Simulation summary

NiCoO3 (R3c) | r²SCAN+U+rVV10 | maximum magnetic moment on an individual atom: 1.17 μB | magnetic polarization J: 0.27 T | Fermi-level spin polarization magnitude: 100 % | magnetic energy difference ΔE = E_other − E_FM (lowest-energy other order): 394.2 meV per magnetic atom
Ti2Sn (P63/mmc) | DFT-r2SCAN | V/N: 18.2 Å³/atom [measured: volume 17.81 Å³/atom (diffraction)]
AuWSe3 (P-1), no spin | r²SCAN+rVV10 | volumetric mass density: 9.03 g/cm³ | E_coh per atom: 4.43 eV atom⁻¹ | total DOS at the Fermi energy: 0.036 per eV per atom
V5NbC3 (C2/m) | DFT-r2SCAN | magnetic moment: 0.00 μB/atom